Computed values

Formula  Symmetry  Case  Functional  Result  measured
wurtzite MgTe  P63mc  +3% biaxial strain in the (0001) plane  DFT-r2SCAN  lattice parameter a 4.710 Å; unit cell dimension c 7.269 Å; density ρ 3.612 g cm⁻³; mean nearest-neighbour (NN) spacing 2.811 Å; minimum first-shell distance around Te 2.811 Å; longest Te–neighbour distance in the first coordination sphere 2.841 Å  unstrained MgTe (P63mc): a = 4.54, c = 7.395 Å; unstrained MgTe (wurtzite, P63mc): density = 3.85 g/cm³
Ba2AlO3Br  P4/nmm  -  DFT-HSE06  calculated smallest direct gap 4.968 eV; directionally averaged hole effective mass (harmonic mean) 1.517 m_e  -